Computed values

Compound, Symmetry, Case, Theory, Remark, Result, expt.
YIrPtSi₂, "P4/nmm, #129", "neutral silicon monovacancy (V_Si) (4-fold site), 40-atom cell, μi = μi(pure element)", PET-OMat-S (machine-learned potential), -, formation energy 1.16 eV, -
Sn₂Ge₃, "C2/m, #12", "boron incorporated on the germanium sublattice (B_Ge) (site 2 of 3), 1 out of 18", PET-OMat-S (machine-learned potential), -, substitution energy 1.67 eV, -
CuInGa₃(100) slab, "P2₁/m, #11", film thickness 11.9 Å, MS1, -, density of states within about 0.2 eV of the Fermi level 0.314 states/eV per atom, -
Pd5Ag4Zn, P4/mmm, -, HSE12, -, theoretical band gap 0.00 eV, -
Rh₃CuZn₂, -, "(010)-oriented slab, parent-cubic {110} orientation, thickness of about 13 Å, with replacement of the outermost copper by silver", DFT (r2SCAN), -, work function 4.86 eV, -
UPt₄B, "P6/mmm, #191", "copper incorporated on the platinum sublattice (Cu_Pt) (next to 2 B), 12.5% Cu-doped", rev-vdW-DF2+SOC, -, "density of states within about 0.4 eV of the Fermi level 1.191 states/eV per atom; net spin moment of the cell 3.37 μB; largest spin moment on one atom 1.611 μB; largest orbital moment on one atom, in size 2.094 μB", -
Ag₃In(100) slab, "Pmmn, #59", film thickness 9.4 Å, DFT (r2SCAN), -, work function 4.43 eV, -
ZrNbCAs(112̄0) slab, "P3̄m1, #164", film thickness 5.0 Å, DFT (r2SCAN), -, density of states within about 0.2 eV of the Fermi level 0.530 states/eV per atom, -
La₃InO, "R3̄m, #166", -, DFT (r2SCAN), -, lattice constant a 7.191 Å; lattice constant c 8.809 Å, -
hcp nickel, -, -, vdW-DF2, -, volume 11.8 Å³/atom, Ni (Fm-3m): volume = 10.94 Å³/atom (diffraction)
BaMg2Ag4Zn, R-3m, "(11-20) surface, 11.5 Å film", r2SCAN+SOC, -, density of states within about 0.2 eV of the Fermi level 0.484 states/eV per atom, -
Ga₃Al₅N₈, "Pm, #6", "magnesium incorporated on the aluminum sublattice (Mg_Al) (site 3 of 4), 1 out of 10", MS2, -, net spin moment of the cell 0.945 μB; largest spin moment on one atom 0.272 μB, -
CaCuPtGe₂, "I4̄m2, #119", -, HSE12+SOC, -, density of states within about 0.2 eV of the Fermi level 0.344 states/eV per atom, -
SnTeS4, Pmn21, "sheet, 4 layers", PBEsol+D3(BJ), -, electron affinity 5.20 eV, -
Fe₂NiGa, "P4/mmm, #123", "neutral antisite iron on the gallium sublattice (Fe_Ga), 32-atom cell, μi = μi(pure element)", DFT (r2SCAN), doubtful: it includes the strain energy of another functional's geometry, formation energy 0.80 eV, -
Sr₂MgIr₃Sb₄, "C222, #21", "palladium incorporated on the iridium sublattice (Pd_Ir) (4-fold site), 1 out of 9", DFT (r2SCAN), -, density of states within about 0.4 eV of the Fermi level 0.433 states/eV per atom, -